DFT results

willemite-type Zn2GeO4(3-1-21) slab by r²SCAN -> surface energy γ 1.12 J m-2
monoclinic Au3In20MoSe32 [Cm, no. 8] by r²SCAN+rVV10 -> formation enthalpy -0.56 eV per atom
orthorhombic Al4SnO7 [Pmn2_1, no. 31] by derived from the study of a defect (r²SCAN, against HSE06's band edges), and from the study of self-trapping (r²SCAN, with the carrier's self-interaction removed) -> energy cost of replacing a hole with a proton -0.64 eV
cubic Ga4Sb3N [P-43m, no. 215] by r²SCAN, harmonic -> lowest zone-center optical phonon frequency from r2SCAN (imaginary modes shown as negative) 61 cm^-1, highest Γ-point phonon frequency without LO-TO splitting (r2SCAN) 412 cm^-1, minimum r2SCAN phonon frequency at cell-doubling zone-boundary points (negative if imaginary) -10 cm^-1, frequency of the most unstable phonon mode from r2SCAN (negative, or 0 if all modes are stable) -10 cm^-1, ω_max (r2SCAN) 431 cm^-1
tetragonal ScCu2 [I4/mmm, no. 139] by GGA-PBEsol -> bulk modulus B 116 GPa
tetragonal Mo9NiSi6(301) slab [I-42m, no. 121], non-spin-polarized by r²SCAN -> surface energy γ 2.59 J m-2
orthorhombic BaZn2As2 by HSE -> calculated E_gap 0.73 eV; vs measured: BaZn2As2 (tetragonal ThCr2Si2-type (beta), I4/mmm): band gap 0.23 eV (ceramic, four-probe dc conductivity)
tetragonal Bi2OS2 [P4/nmm, no. 129] by HSE06+D3 -> calculated minimum direct band gap 1.21 eV, calculated energy gap including spin-orbit interaction 0.59 eV, ρ 7.94 g/cc, decomposition energy (negative if stable) 2 meV atom⁻¹; vs measured: optical gap 0.99 eV (from a Tauc plot that assumes a direct transition, at an unstated temperature, by diffuse reflectance, on a powder), band gap 0.99 eV (tetragonal layered, CeOBiS2 type, powder, diffuse reflectance)
tetragonal GeTe2(100) slab [I-42d, no. 122] by the study of adsorption in HSE06 (starting from r²SCAN+rVV10's structures) -> HSE06 adsorption energy of CO -0.04 eV
monoclinic Ag3CuIr4(SO4)8 [C2/m, no. 12], gap: HSE06, wavelength: 589, thickness: 500 by r²SCAN with spin-orbit coupling, by independent particles and with the shift to HSE06's gap, where absorption reaches 1 per μm -> threshold energy hν for an absorption coefficient of 1 per μm including the spin-orbit interaction 2.71 eV
Rh4In3Ga [P4/mmm], (110) surface by r²SCAN -> surface energy γ 1.39 J m-2
trigonal YZr2N3 [P-3m1, no. 164] by DFT-LDA -> modulus of rigidity 166 GPa, modulus of elasticity in tension 408 GPa
rhombohedral Hf12TiN7 [R-3, no. 148], C interstitial defect (C_i) by r²SCAN -> binding energy of an extra carbon atom to the host lattice 2.60 eV, effective volume of one added carbon atom 2.7 Å³, change in total magnetization of the cell upon insertion of one C atom 0.00 μ_B
monoclinic CuCdGaS3 [Cm, no. 8] by a search for surface states (r²SCAN+rVV10) -> calculated in-gap extent of unoccupied surface states below the bulk CBM 0.00 eV, calculated band gap narrowing due to occupied surface states 0.00 eV, calculated portion of the bandgap spanned by surface states 0.00 eV
cubic Cu6MnWSe8 [F-43m, no. 216] by r²SCAN+rVV10 -> bulk modulus B 42 GPa
rhombohedral Sc16CrGe15O56 [R-3m, no. 166] by HSE -> calculated E_gap 2.82 eV